* In3AlSb4 [Pmm2], -1.5% biaxial strain in the (100) plane: SevenNet-0 (machine-learned potential) volume per atom 34 Å^3/atom
* Bi3Sb3Se4S2 [P3m1], at 4.5 GPa: rev-vdW-DF2 volume per atom 26 Å^3/atom
* rhombohedral HgCdSSe [R3m, No. 160], (0001) in-plane biaxial strain of -2%: Stillinger-Weber (force field) volume per atom 26 Å^3/atom
* hexagonal AuNaTe [P6_3/mmc, No. 194]: optB88-vdW volume per atom 28 Å^3/atom; vs experiment: volume = 25.54 Å³/atom (diffraction)
* tetragonal TiSi2C3 [I-4m2, No. 119]: DFT (LDA) volume per atom 11 Å^3/atom
* orthorhombic AlGa2In2N5 [Imm2, No. 44], (001) in-plane biaxial strain of +2%: MACE-MPA-0 (machine-learned potential) volume per atom 13 Å^3/atom
* trigonal RbCsCl2 [P-3m1, No. 164]: DFT-PBEsol volume per atom 38 Å^3/atom
* monoclinic Nb4SSe7 [Pm, No. 6]: PBE+D3(BJ) volume per atom 21 Å^3/atom
* cubic BiZrBaNaO6 [F-43m, No. 216], (001) in-plane biaxial strain of -1.2%: PET-MAD-S 1.6+D3(BJ) (machine-learned potential) volume per atom 14 Å^3/atom
* tetragonal MnPr2BaS5 [I4/mcm, No. 140]: DFT-PBE volume per atom 24 Å^3/atom; vs experiment: volume = 23.84 Å³/atom (diffraction)
* rocksalt ZnSe: PBE+D3(BJ) volume per atom 18 Å^3/atom; vs experiment: ZnSe (F-43m): volume = 22.76 Å³/atom (diffraction)
* rhombohedral SnZnAsSb [R3m, No. 160]: DFT-PBEsol volume per atom 28 Å^3/atom